Computed values

PBE gives rhombohedral ordered Al0.5Ga1.5O3 in R3 (+1% biaxial strain in the (0001) plane) a strain normal to the (0001) plane of -0.633 %.
PBEsol gives cubic titanium orthosilicate (TiSiO4) in F-43m (remark: doubtful) a computed smallest direct gap of 4.326 eV.
When Pt (Fm-3m) is measured, the shear modulus is 64 GPa (approximate, depends on sample preparation), the Young's modulus is 170 GPa (fcc, 293 K), the C11 is 347 GPa (fcc) and the C12 is 250.7 GPa (fcc, 298 K). PBEsol gives Pt in Fm-3m a density of states within about 0.2 eV of the Fermi level of 1.789 states/eV per atom, a mean Fermi velocity of 4.355 10⁵ m/s, a shear modulus (Hill average) of 66.12 GPa, a Young's modulus (Hill average) of 184.5 GPa, an elastic constant C11 of 360.7 GPa and an elastic constant C12 of 258.1 GPa.
Measurements on Fe0.5Ni0.5 (alloy, Fm-3m) at ambient pressure find a saturation moment per atom of 1.69 μB (experimental value quoted from Swartzendruber et al.). PBE predicts that tetrataenite (FeNi) (at 5 GPa) has a magnetic moment of 1.6 μB per atom.
vdW-DF-cx gives B2 TiCu in Pm-3m a magnetic moment of 0.4 μB per atom.
PBE gives orthorhombic VTaO5 in Pmn2_1 (+0.8% biaxial strain in the (010) plane) an energy relative to the unstrained cell of 1.644 meV/atom and a mean in-plane stress, positive in tension of 2.423 GPa.
PBEsol gives rhombohedral ordered Hg0.5Zn0.5Te in R3m (+2% biaxial strain in the (11-20) plane) an energy relative to the unstrained cell of 5.901 meV/atom and a mean in-plane stress, positive in tension of 1.547 GPa.
PBE predicts that tetragonal PbSi2 in I-4m2 has a computed band gap of 0.0 eV.
PET-OMAD-S (machine-learned potential) gives trigonal Al2NP in P3m1 (+2% biaxial strain in the (11-20) plane) (remark: without LO-TO splitting) a highest zone-center phonon of 610 cm⁻¹.
r2SCAN predicts that CdMg5Te6 in C2 (+2% uniaxial strain along [010], other dimensions held) has a computed band gap of 0.8 eV.
HSE06@PBE gives tetragonal hafnium disulfide (HfS2) in P4_2/nmc a computed smallest direct gap of 1.721 eV.
PBE predicts that hexagonal TiZrHfN3 in P-6m2 has a computed band gap of 0.0 eV.
PET-MAD-S 1.6 (machine-learned potential) gives trigonal SnSi5 in P3m1 a lowest optical phonon at the zone centre (negative if imaginary) of 68.78 cm⁻¹.
In the lab, Si3N4 (amorphous) shows an electron mass of 0.5 m_e (film, approximate value). PBE predicts that gamma-silicon nitride in Fd-3m (at 6 GPa) has an electron effective mass of 0.38 electron masses.
PBE predicts that IrPtAu2 in P-6m2 has a density of states within about 0.2 eV of the Fermi level of 1.256 states/eV per atom and a mean Fermi velocity of 3.065 10⁵ m/s.
PBE predicts that Ta2Nb2CuAgAl10 in I4/mmm (+3% biaxial strain in the (001) plane) has a lattice constant a of 5.647 Å, a lattice constant c of 16.92 Å, a density of 6.086 g/cm³, a mean distance to the nearest neighbour of 2.803 Å, a shortest distance from Nb to its first shell of neighbours of 2.823 Å and a longest distance from Nb to its first shell of neighbours of 2.977 Å.
In the lab, unstrained Na2NiAlF7 (phase not stated) shows an ordered moment of 1.1 μB (for Ni, 4.2 K, neutron diffraction). PBEsol gives Na2NiAlF7 in Imma (+1.2% shear strain between [100] and [001]) a largest spin moment on one atom of 1.649 μB, an energy relative to the unstrained cell of 0.173 meV/atom and a shear stress of 0.369 GPa.
LDA predicts that monoclinic NiCo2Fe in C2/m (+3% uniaxial strain along [010]) has a magnetic moment of 1.6 μB per atom.
In the lab, AlPO4 (P3221) shows a = 4.94, c = 10.95 Å (α) and a density of 2.64 g/cm³ (berlinite, natural crystal). PBEsol gives berlinite (aluminium phosphate) a lattice constant a of 4.987 Å, a lattice constant c of 11.03 Å, a density of 2.557 g/cm³, a mean distance to the nearest neighbour of 1.570 Å, a shortest distance from P to its first shell of neighbours of 1.534 Å and a longest distance from P to its first shell of neighbours of 1.536 Å.
PBEsol gives Tl3CeF6 in Fm-3m (at 2 GPa) a lattice constant a of 9.486 Å, a density of 6.749 g/cm³, a mean distance to the nearest neighbour of 2.470 Å, a shortest distance from Ce to its first shell of neighbours of 2.207 Å, a longest distance from Ce to its first shell of neighbours of 2.207 Å and a change in volume of -5.294 %.
PBEsol gives trigonal Al4Ga2NSb5 in P3m1 a density of states within about 0.4 eV of the Fermi level of 0.163 states/eV per atom.
LAK gives tetragonal ordered Mg0.6Cd0.4O in I4/mmm (+2.4% biaxial strain in the (100) plane, other dimensions held) (remark: doubtful) a hole mass (harmonic mean over directions) of 0.737 m_e.
As measured, Rb3Sb (cubic, Li3Bi type, Fm-3m) has a band gap of 1.0 eV (p-type). PBEsol predicts that hexagonal rubidium antimonide in P6_3/mmc (-4.5% uniaxial strain along [1-100]) (remark: doubtful: the gap is so narrow that the bands may be crossed or inverted) has a computed smallest direct gap of 0.236 eV.
PBE gives CrAl2B6 in R-3m a density of 3.911 g/cm³, a mean distance to the nearest neighbour of 1.916 Å, a lattice constant a of 5.130 Å, a lattice constant c of 9.547 Å and a mean distance from the Cr site to its 12 nearest neighbours of 2.335 Å.
MACE-MPA-0 (machine-learned potential) predicts that α-WB in I41/amd (-2% biaxial strain in the (001) plane) has an energy relative to the unstrained cell of 17.38 meV/atom and a mean in-plane stress, positive in tension of -13.04 GPa.
PBE predicts that cubic Pt6MgCaO8 in Pm-3 (+2% biaxial strain in the (110) plane) (remark: doubtful) has a density of states within about 0.4 eV of the Fermi level of 0.232 states/eV per atom.
PBE predicts that trigonal ordered MnSe0.5Te0.5 in P3m1 (remark: not the ground state) has a formation energy of -0.2 eV per atom.
PBEsol gives CaHg2Sb2 in I4/mmm (at 2 GPa) (remark: doubtful) a change in volume of -6.109 %.
PBE gives monoclinic Fe4Mn13La2B2 in C2/m a largest spin moment on one atom of 2.850 μB.
PBEsol gives TaRuRhCo in Pmmm (+3% uniaxial strain along [010], other dimensions held) a density of states within about 0.2 eV of the Fermi level of 0.946 states/eV per atom, a mean Fermi velocity of 3.664 10⁵ m/s, an energy relative to the unstrained cell of 14.46 meV/atom and a uniaxial stress, positive in tension of 11.38 GPa.
PBE gives orthorhombic Ti3TaSi2Ge2 in Pmmm a formation energy of -0.4 eV per atom.
PBEsol predicts that monoclinic Zn4ScNaN4 in P2/m (remark: doubtful) has a mean electronic relative permittivity of 8.617 and a long-wavelength refractive index (mean over directions) of 2.936.